{"formula": "AlGa₅As₆(010) surface", "sg": "Cm", "case": "6.1 Å film", "xc": "DFT (LDA)", "electron affinity [eV]": 4.88}
{"formula": "t-zirconium(IV) oxide(100) surface", "case": "9.0 Å film", "xc": "DFT-PBEsol", "electron affinity [eV]": 2.27, "observed": "ZrO2 (phase not stated): electron affinity = 2.07 eV"}
{"formula": "diamond cubic Si", "sg": "Fd-3m", "case": "(111) surface, 15.7 Å film, hydrogen-capped", "xc": "PW91", "electron affinity [eV]": 3.88}
{"formula": "HfSnS4", "sg": "Imma", "case": "(110) surface, 5.1 Å film", "xc": "DFT-PBE", "electron affinity [eV]": 4.87}
{"formula": "Mg₃Zn₂O₅(110) surface", "sg": "I4/mmm", "case": "6.4 Å film", "xc": "DFT-PBEsol", "electron affinity [eV]": 2.81}
{"formula": "CaSrO₄(100) surface", "sg": "I422", "case": "4.9 Å film", "xc": "DFT-PBEsol", "electron affinity [eV]": 1.70}
{"formula": "3C-carborundum(110) surface", "case": "4.6 Å film, hydrogen-capped", "xc": "DFT-PBE", "electron affinity [eV]": 2.31}
{"formula": "InGaS₃(11-20) surface", "sg": "R3c", "case": "6.4 Å film", "xc": "DFT-r2SCAN", "electron affinity [eV]": 4.90}
{"formula": "GaAlSb₂(11-20) surface", "sg": "P3m1", "case": "11.0 Å film", "xc": "DFT-r2SCAN", "electron affinity [eV]": 3.90}
{"formula": "PbBr2", "sg": "Pnma", "case": "sheet, 1 layer", "xc": "rev-vdW-DF2", "electron affinity [eV]": 4.41}
{"formula": "NbVO₅(010) surface", "sg": "Cm", "case": "5.6 Å film", "xc": "DFT-r2SCAN", "electron affinity [eV]": 4.82}
{"formula": "PbSn₂SSe₂(10-10) surface", "sg": "P-3m1", "case": "7.3 Å film", "xc": "DFT-PBE", "electron affinity [eV]": 4.31}
{"formula": "CuPt-ordered GaAlAs₂(11-20) surface", "case": "8.0 Å film", "xc": "revPBE+D3(BJ)", "electron affinity [eV]": 3.86}
{"formula": "zirconium orthogermanate(010) surface", "sg": "Cmmm", "case": "16.7 Å film", "xc": "DFT-PBEsol", "electron affinity [eV]": 6.19}
{"formula": "In₂AlAsSb₂(11-20) surface", "sg": "P3m1", "case": "9.0 Å film", "xc": "DFT-PBE", "electron affinity [eV]": 3.85}
{"formula": "rock-salt lead monotelluride(001) surface", "sg": "Fm-3m", "case": "12.9 Å film", "xc": "DFT-HSE06", "electron affinity [eV]": 3.34, "observed": "PbTe (Fm-3m): electron affinity = 4.6 eV"}
{"formula": "Ge2CO2", "sg": "I-4m2", "case": "sheet, 1 layer", "xc": "PBE+D3(BJ)", "electron affinity [eV]": 5.79}
{"formula": "Si3H", "case": "sheet, with F for the outermost H", "xc": "DFT-r2SCAN", "electron affinity [eV]": 5.79}
{"formula": "Mg₂CdHg₂S₅(100) surface", "sg": "I-4m2", "case": "8.2 Å film", "xc": "HSEsol", "remark": "doubtful: the cells may differ in a second way, such as a distortion that only some of them made, so their differences needn't come from the stated change", "electron affinity [eV]": 4.06}
{"formula": "demicheleite-(I) (bismuth thioiodide)", "case": "(010) surface, 4.2 Å film", "xc": "DFT-r2SCAN", "electron affinity [eV]": 4.03, "observed": "BiSI (Pnma): electron affinity = 4.3 eV (film, nanostructure, UPS ionisation energy minus optical gap)"}
{"formula": "In₂PBr", "sg": "Pmn2₁", "case": "atomically thin sheet, 2 layers", "xc": "PBE+rVV10L", "electron affinity [eV]": 5.29}
{"formula": "InGaSSe", "sg": "R3m", "case": "atomically thin sheet, 1 layer", "xc": "optB86b-vdW", "remark": "doubtful", "electron affinity [eV]": 4.20}
{"formula": "magnesium tin nitride(11-20) surface", "sg": "P3m1", "case": "6.8 Å film", "xc": "rev-vdW-DF2", "electron affinity [eV]": 4.93}
{"formula": "InGaAlP₃(11-20) surface", "sg": "P3m1", "case": "8.0 Å film", "xc": "HSE06@PBE", "electron affinity [eV]": 3.82}
{"formula": "Bi3SbSe3Te3", "sg": "Cm", "case": "sheet, 1 layer", "xc": "r2SCAN+D3(BJ)", "remark": "doubtful", "electron affinity [eV]": 4.51}
{"formula": "gallium monosulfide", "case": "atomically thin sheet", "xc": "PW91", "electron affinity [eV]": 3.52}
{"formula": "scandium sesquioxide", "case": "(0001) surface slab, about 7 Å thick", "xc": "DFT-PBEsol", "electron affinity [eV]": 3.63}
{"formula": "Hf₂ZrS₆", "sg": "C2/m", "case": "atomically thin sheet, 1 layer", "xc": "DFT-r2SCAN", "electron affinity [eV]": 5.20}
{"formula": "GeTe", "case": "sheet", "xc": "SCAN", "electron affinity [eV]": 3.50}
{"formula": "ThSiO4", "sg": "I41/amd", "case": "(110) surface, 10.1 Å film", "xc": "r2SCAN+D4", "electron affinity [eV]": 2.52}
{"formula": "caesium iodide", "case": "(001) surface slab, about 8 Å thick", "xc": "DFT (LDA)", "electron affinity [eV]": 1.74}
{"formula": "HfZrSe₂S₂", "case": "atomically thin sheet", "xc": "DFT-PBEsol", "electron affinity [eV]": 5.35}